DFT results

PET-OMAD-S (machine-learned potential) run on hexagonal TiNbAlC (space group P-6m2, No. 187) finished: stiffness matrix element C44 = 113.8 GPa, Poisson's ratio (Hill) = 0.210, polycrystalline longitudinal elastic wave velocity v_l = 7.307 km s⁻¹, isotropic aggregate V_S = 4.428 km s⁻¹, Debye temperature (elastic) = 605.6 K
PET-MAD-S 1.6 (machine-learned potential) run on tetragonal SrAuGaN (space group P4/nmm, No. 129) finished: stiffness matrix element C44 = 33.20 GPa, Poisson's ratio (Hill) = 0.391
PET-MAD-S 1.6 (machine-learned potential) run on AgCuZnPbTe4 (space group I-4) finished: stiffness matrix element C44 = 20.58 GPa, Poisson's ratio (Hill) = 0.353, polycrystalline longitudinal elastic wave velocity v_l = 3.127 km s⁻¹, isotropic aggregate V_S = 1.490 km s⁻¹, Debye temperature (elastic) = 158.1 K
PET-OMAD-S (machine-learned potential) run on chalcopyrite silver gallium telluride finished: stiffness matrix element C44 = 23.33 GPa, highest zone-center phonon frequency of the computed cell = 198.7 cm^-1, Poisson's ratio (Hill) = 0.332, polycrystalline longitudinal elastic wave velocity v_l = 3.397 km s⁻¹, isotropic aggregate V_S = 1.702 km s⁻¹, Debye temperature (elastic) = 182.9 K; vs lab value: longitudinal speed of sound = 2.99 km/s, Debye temperature = 212 K (chalcopyrite)
PET-OMat-S+D3(BJ) (machine-learned potential) run on trigonal Sn2TeS6 (space group P-31m, No. 162) finished: stiffness matrix element C44 = 8.77 GPa, Poisson's ratio (Hill) = 0.253
DFT (PBEsol) run on rhombohedral ordered GeS0.8Te0.2 (space group R-3m, No. 166) finished: stiffness matrix element C44 = 71.66 GPa, Poisson's ratio (Hill) = 0.207, polycrystalline longitudinal elastic wave velocity v_l = 5.137 km s⁻¹, isotropic aggregate V_S = 3.123 km s⁻¹, Debye temperature (elastic) = 376.8 K
PET-MAD-S 1.6 (machine-learned potential) run on hexagonal Zr2W3N5 (space group P-6m2, No. 187) finished: stiffness matrix element C44 = 134.9 GPa, Poisson's ratio (Hill) = 0.255, polycrystalline longitudinal elastic wave velocity v_l = 6.124 km s⁻¹, isotropic aggregate V_S = 3.514 km s⁻¹, Debye temperature (elastic) = 523.4 K
PET-OMAD-S (machine-learned potential) run on rhombohedral AuScS2 (space group R-3m, No. 166) finished: stiffness matrix element C44 = 6.34 GPa, Poisson's ratio (Hill) = 0.384
GFN1-xTB (tight binding) run on tetragonal ordered AlP0.25As0.75 (space group I-42m, No. 121) finished: stiffness matrix element C44 = 41.78 GPa, Poisson's ratio (Hill) = 0.304, calculated Vickers hardness (empirical relation) = 4.636 GPa, polycrystalline longitudinal elastic wave velocity v_l = 5.585 km s⁻¹, isotropic aggregate V_S = 2.961 km s⁻¹, Debye temperature (elastic) = 354.0 K
MACE-MPA-0 (machine-learned potential) run on Y2HfO3 (space group I4/mmm) finished: stiffness matrix element C44 = 40.66 GPa, Poisson's ratio (Hill) = 0.373
DFT (PBEsol) run on tetragonal ordered Ba0.5Sr0.5Mo0.5W0.5O4 (space group I-4m2, No. 119) finished: stiffness matrix element C44 = 18.08 GPa, highest zone-center phonon frequency of the computed cell = 932.8 cm^-1, ΔE_mix vs. I-4m2 BaSrMo2O8 and I-4m2 BaSrW2O8 = -1.065 meV/atom, Poisson's ratio (Hill) = 0.359, polycrystalline longitudinal elastic wave velocity v_l = 4.218 km s⁻¹, isotropic aggregate V_S = 1.977 km s⁻¹
EAM (force field) run on tetragonal ZrTiAg (space group I4mm, No. 107) finished: stiffness matrix element C44 = 54.66 GPa, Poisson's ratio (Hill) = 0.374, polycrystalline longitudinal elastic wave velocity v_l = 4.479 km s⁻¹, isotropic aggregate V_S = 2.010 km s⁻¹, Debye temperature (elastic) = 250.4 K
SevenNet-l3i5+D3(BJ) (machine-learned potential) run on tetragonal B4CO4 (space group I-4, No. 82) finished: stiffness matrix element C44 = 260.8 GPa, Poisson's ratio (Hill) = 0.183, polycrystalline longitudinal elastic wave velocity v_l = 12.46 km s⁻¹, isotropic aggregate V_S = 7.761 km s⁻¹, Debye temperature (elastic) = 1359 K
PET-OMat-S (machine-learned potential) run on hexagonal SrLiSi (space group P6_3/mmc, No. 194) finished: stiffness matrix element C44 = 21.17 GPa, Poisson's ratio (Hill) = 0.231, polycrystalline longitudinal elastic wave velocity v_l = 4.556 km s⁻¹, isotropic aggregate V_S = 2.695 km s⁻¹, Debye temperature (elastic) = 304.5 K
PET-OMAD-S (machine-learned potential) run on tetragonal CSi9 (space group I-4, No. 82) finished: stiffness matrix element C44 = 79.47 GPa, Poisson's ratio (Hill) = 0.242, calculated Vickers hardness (empirical relation) = 9.861 GPa, polycrystalline longitudinal elastic wave velocity v_l = 8.743 km s⁻¹, isotropic aggregate V_S = 5.102 km s⁻¹, Debye temperature (elastic) = 648.6 K
EAM (force field) run on tetragonal Ti2AlCu (space group P4/mmm, No. 123) (remark: doubtful: it relaxed to a cell whose proportions differ from the given one's by over 8%) finished: stiffness matrix element C44 = 58.36 GPa, Poisson's ratio (Hill) = 0.340, polycrystalline longitudinal elastic wave velocity v_l = 5.616 km s⁻¹, isotropic aggregate V_S = 2.764 km s⁻¹, Debye temperature (elastic) = 366.2 K